DFT results

TPSS gives CuInSnO₄ (copper indium tin oxide) (space group Pmc2₁, #26) a density of states within about 0.4 eV of the Fermi energy of 0.194 states/eV per atom. rev-vdW-DF2 gives SnGeS2 (space group Pmn21) (+3.6% shear strain between [001] and [100]) a directionally averaged hole effective mass (harmonic mean) of 0.322 m₀, a strain energy per atom of 3.777 meV/atom and a σ_shear of 1.480 GPa. PW91 predicts that ordered Hf₀.₅Zr₀.₅Cl₃ (space group P312, #149) has a density of states within about 0.2 eV of the Fermi energy of 0.850 states/eV per atom. As measured, PbS (galena, Fm-3m) has a density of 7.597 g/cm³ (298 K). rev-vdW-DF2 predicts that lead(II) sulfide (PbS) (space group Cmcm, #63) has a cell parameter a of 4.137 Å, a lattice parameter b of 11.72 Å, a lattice constant c of 4.289 Å, a D_calc of 7.641 g/cm^3, an average nearest-neighbor distance of 2.712 Å and a shortest distance between lead and a neighbouring atom of 2.712 Å. PET-OMAD-S (machine-learned potential) predicts that NaHgSc₂Te₄ (sodium mercury scandium telluride) (space group P4/mmm, #123) has a bulk elastic modulus of 55 GPa. Experimentally, Ni (Fm-3m) has a volume of 10.94 Å³/atom (293 K, diffraction). PET-OMat-S (machine-learned potential) predicts that fcc nickel has an average volume per atom of 10.8 Å3/atom. DFT-PBEsol gives C₄Hf₃NZr₂ (space group Cm, #8) a formation energy from the elements of -1.22 eV per atom. HSE03 predicts that cubic perovskite O₃PbV (FM) has a maximum local spin moment of 0.929 μ_B. PBE+rVV10L predicts that VPt₂Se₆ (vanadium platinum selenide) (space group C2/m, #12) (-1.5% biaxial strain parallel to (001)) has a magnetic moment per atom of 0.15 μB per atom. revPBE predicts that the Ag-Cu-Sn compound AgCu₅Sn₂ (space group Pm, #6) (+0.8% [001] uniaxial strain) has a density of states within about 0.2 eV of the Fermi energy of 0.259 states/eV per atom. CHGNet 0.3.0 (machine-learned potential) predicts that O₄SiW (space group P-42₁m, #113) has a lowest zone-center optical phonon frequency (negative if imaginary) of 104.2 1/cm. DFT (LDA) gives Al2AsSb (space group Pmn21) a longitudinal sound speed in the polycrystalline material of 5.240 km s⁻¹, a transverse sound velocity vt of the polycrystalline aggregate of 2.991 km s⁻¹ and a θD^el of 337.5 K. DFT-PBEsol predicts that Ni4GeSi3 (space group R3) (+1% biaxial strain in the (0001) plane) has a density of states within about 0.2 eV of the Fermi energy of 0.341 states/eV per atom, a strain energy per atom of 1.862 meV/atom and an avg. in-plane stress (+ = tension) of 2.505 GPa. DFT (LDA) predicts that the Th-Ni compound ThNi₂ (space group Fd-3m, #227) has a calculated band gap Eg of 0.00 eV. Experimentally, GaSb (F-43m) has a shear modulus of 35.4 GPa (zincblende, isotropic polycrystal average), a Young's modulus of 88 GPa (zincblende, isotropic polycrystal average), a C11 of 88.5 GPa (cubic, 298 K), a C12 of 40.33 GPa (single crystal, 293 K, ultrasonic), a C44 of 43.16 GPa (298 K, ultrasonic wave velocities) and a Poisson's ratio of 0.248 (isotropic average of measured elastic constants). DFT-PBE predicts that cubic gallium antimonide has a Hill shear modulus of 28.35 GPa, an E_VRH of 70.24 GPa, an elastic stiffness constant C11 of 71.82 GPa, an elastic stiffness constant C12 of 31.36 GPa, an elastic stiffness constant C44 of 35.53 GPa and a Hill-averaged Poisson ratio of 0.239. DFT-PBEsol predicts that LiZn (space group P4/mmm) has a D_calc of 4.243 g/cm^3, a cell parameter a of 2.980 Å, a lattice constant c of 3.186 Å and an average of the 12 shortest interatomic distances from the Li site of 2.755 Å.